Formula & Symmetry & Case & Method & Remark & Result & expt. \\
\hline
TaTe$_{2}$ & P$\bar{6}$m2, #187 & - & HSE06+D3(BJ) & - & density of states N(E) averaged over approximately E$_{F}$ ± 0.4 eV 0.611 states/eV per atom & - \\
CdTi2C & R-3m & - & DFT (PBEsol) & - & V/N 14 A^3/atom & - \\
Co$_{2}$NiCuAl$_{2}$In$_{2}$ & Pm, #6 & 2/2 superlattice & hybrid DFT (HSE06) & doubtful & V/N 14 A^3/atom & - \\
TaIr3 & P63/mmc & - & PET-OMat-S (machine-learned potential) & - & formation enthalpy -0.7 eV/atom & - \\
LiBSe$_{2}$ & I$\bar{4}$2d, #122 & - & DSH & - & median optical excitation energy 7.282 eV & - \\
LaCoBi$_{2}$ & P4/nmm, #129 & - & DFT (r2SCAN) & - & total magnetic moment per atom 0.4 μ_B/atom & - \\
Cu$_{2}$ScAlO$_{4}$ & R$\bar{3}$m, #166 & 1/1 superlattice & DFT (PBEsol) & - & Voigt–Reuss–Hill shear modulus 56.53 GPa; isotropic Young's modulus in the Voigt–Reuss–Hill (VRH) scheme 151.8 GPa; c$_{11}$ 231.5 GPa; c$_{12}$ 79.79 GPa; c$_{13}$ 108.4 GPa; c$_{33}$ 476.1 GPa & - \\
MnS2 & P63/mmc & - & r²SCAN+D3(BJ) & doubtful: it relaxed to a cell whose proportions differ from the given one's by over 8% & formation enthalpy -0.6 eV/atom & MnS2 (Pa-3): formation enthalpy = -53.5 kcal/mol (298 K) \\
HfFeIr2Co2Al2 & P-4m2 & - & DFT (r2SCAN) & - & V/N 14 A^3/atom & - \\
Sc$_{2}$AuCd & P4/mmm, #123 & - & r²SCAN+SOC & - & V/N 20 A^3/atom & - \\
TiCo$_{2}$As$_{2}$ & P$\bar{3}$m1, #164 & - & DFT (r2SCAN) & - & calculated band-gap energy 0.0 eV & - \\
Hf$_{2}$ZrTaW$_{4}$Si$_{4}$ & Amm2, #38 & 1/1 superlattice & hybrid DFT (HSE06) & - & V/N 16 A^3/atom & - \\
CrCu$_{3}$ & Pm$\bar{3}$m, #221 & - & vdW-DF-cx & not the ground state & total magnetic moment per atom 1.0 μ_B/atom & - \\
NiAu$_{2}$Zn & P4/mmm, #123 & - & DFT (LDA) & - & density of states N(E) averaged over approximately E$_{F}$ ± 0.4 eV 0.407 states/eV per atom & - \\
In2Te & C2/m & - & DFT (r2SCAN) & doubtful & V/N 31 A^3/atom & - \\
Mn$_{2}$FeNi & Cmmm, #65 & - & PET-OMat-S (machine-learned potential) & - & Voigt–Reuss–Hill shear modulus 105.2 GPa; isotropic Young's modulus in the Voigt–Reuss–Hill (VRH) scheme 240.1 GPa; ν$_{VRH}$ 0.141; aggregate compressional wave velocity V$_{P}$ 5.385 km/s; speed of sound (shear waves, polycrystal) 3.479 km/s; Debye temperature Θ$_{D}$ from the average sound velocity 515.5 K & - \\
Cu$_{3}$Sn & I4/mmm, #139 & - & DFT (PBEsol) & - & V/N 14 A^3/atom & Cu3Sn (Cmcm): volume = 14.28 Å³/atom (293 K, diffraction) \\
Ni3Pd3Sn2 & Pmm2 & 1 + 1 superlattice & DFT (r2SCAN) & - & mass density 10.51 g/cm3; average nearest-neighbor distance ⟨d$_{NN}$⟩ 2.677 angstrom; a-axis length 4.398 angstrom; b 5.606 angstrom; lattice parameter c 4.698 angstrom; average nearest-neighbor distance around Ni (CN = 12) 2.731 angstrom & - \\
Nb$_{3}$Tl & Pm$\bar{3}$n, #223 & - & hybrid DFT (HSE06) & - & density of states N(E) averaged over approximately E$_{F}$ ± 0.4 eV 0.974 states/eV per atom & - \\
CoIn2 & I4/mcm & - & hybrid DFT (HSE06) & doubtful & formation enthalpy 0.2 eV/atom & - \\
Hf$_{2}$Au$_{2}$InGa & R3m, #160 & 1/1 superlattice & DFT (r2SCAN) & - & bulk elastic modulus 132 GPa & - \\
Mn2AlIn & P4/mmm & - & PET-OMat-S (machine-learned potential) & - & formation enthalpy 0.0 eV/atom & - \\
SrCaGe$_{2}$O$_{6}$ & P4/mmm, #123 & 1/1 superlattice & HLE17 & - & electron effective mass m* 0.18 m₀ & - \\
ZnCdSb$_{2}$P$_{2}$ & Pm, #6 & 1/1 superlattice & PET-OMat-S (machine-learned potential) & - & bulk elastic modulus 43 GPa & - \\
GdIr$_{3}$C & Pm$\bar{3}$m, #221 & - & DFT (PBEsol) & - & V/N 15 A^3/atom & - \\
Ga$_{2}$Se$_{2}$S & I4$_{1}$md, #109 & - & hybrid DFT (HSE06) & - & formation enthalpy -0.7 eV/atom & - \\
YLu & P$\bar{6}$m2, #187 & 1/1 superlattice & DFT (PBEsol) & - & V/N 29 A^3/atom & - \\
TaMo$_{3}$ & Fm$\bar{3}$m, #225 & - & SCAN & - & calculated band-gap energy 0.0 eV & - \\
MnCoFe$_{2}$Al$_{8}$ & P4/mmm, #123 & 1/1 superlattice & r²SCAN+SOC & - & density of states N(E) averaged over approximately E$_{F}$ ± 0.4 eV 0.245 states/eV per atom; largest single-site spin moment (m$_{max}$) 2.480 μB; largest orbital moment magnitude on any atom 0.029 μB & - \\
Ca$_{6}$SnGeO$_{2}$ & P4/mmm, #123 & 1/1 superlattice & DFT (LDA) & doubtful: it includes the strain energy of another functional's geometry & formation enthalpy -1.8 eV/atom & - \\
Zr8TeSe2S & P2/m & 2 + 2 superlattice & DFT (PBEsol) & - & calculated band-gap energy 0.0 eV & - \\
delafossite AgAlO2 & R-3m & - & RPA@r²SCAN & - & formation enthalpy -2.2 eV/atom & - \\